DFT results

Crystal; Space group; Case; Functional; Remark; Result; experiment
Ga3P2Bi; I-4m2; -; GGA-PBE; without LO-TO splitting; ω_max(Γ) 323 cm-1; -
AlB3As4; C2/m; -; GFN1-xTB (tight binding); -; atomic volume 14.4 Å^3/atom; -
SrAg2Si2; I4/mmm; -; r2SCAN+D4; -; electronic DOS in a window of about ±0.2 eV centered on the Fermi energy 0.280 states/eV per atom; -
ZrMnO3; R-3; same cell size and shape as MnTiO3; r2SCAN+rVV10; -; magnetization M 0.00 μB/atom; -
Ni5Fe2Mn; C222; (001) in-plane biaxial strain of +2%; GGA-PBEsol; -; atomic volume 11.2 Å^3/atom; -
NbZrPb2O6; P4mm; -; GGA-PBEsol; -; electronic DOS in a window of about ±0.2 eV centered on the Fermi energy 0.280 states/eV per atom; -
ordered Hg0.75Zn0.25Se; P3m1; -; Stillinger-Weber (force field); -; "G_H 20.23 GPa; aggregate Young's modulus Y (VRH) 54.11 GPa; elastic modulus C11 89.12 GPa; elastic modulus C12 44.04 GPa; elastic modulus C13 37.71 GPa; elastic modulus C33 82.58 GPa"; -
Cu5W; R-3c; -; MACE-MPA-0 (machine-learned potential); -; "elastic modulus C44 42.46 GPa; Poisson's ratio (Hill) 0.369; aggregate compressional wave velocity V_P 4.791 km s⁻¹; polycrystalline transverse sound velocity 2.182 km s⁻¹; Θ_D (elastic) 314.6 K"; -
carbon; Fd-3m; P = 4 GPa; GGA-PBEsol; -; electron effective mass 0.39 m0; C (diamond, Fd-3m) at ambient pressure: electron mass = 0.386 m_e (single crystal, conductivity, time-resolved cyclotron resonance)
AlAu; R-3m; -; SevenNet-0 (machine-learned potential); -; atomic volume 17.5 Å^3/atom; -
WHfO4; P4/mmm; -; revTPSS; doubtful: it includes the strain energy of another functional's geometry; E_form -2.38 eV atom⁻¹; -
SnSi5C6; P3m1; -; GFN1-xTB (tight binding); -; electron effective mass 0.83 m0; -
ordered MoS0.5Se1.5; P-6m2; -; PET-OMat-S+D3(BJ) (machine-learned potential); -; E_form -0.76 eV atom⁻¹; -
orthorhombic NiGe; Pnma; -; GGA-PBEsol; -; "lattice parameter a 5.327 Å; b lattice parameter 3.430 Å; c lattice constant 5.745 Å; ρ_calc 8.309 g/cc; mean nearest-neighbour distance 2.325 Å; shortest bond length from Ge to its first coordination sphere 2.325 Å"; a = 5.4, b = 3.45, c = 5.85 Å (powder, X-ray diffraction, on the paper's own axes)
ZnCd5S3Se3; P3m1; -; r2SCAN meta-GGA; -; electron effective mass 0.13 m0; -
Nb3CN2; P-3m1; -; DFT-LDA; doubtful: it includes the strain energy of another functional's geometry; E_form -1.31 eV atom⁻¹; -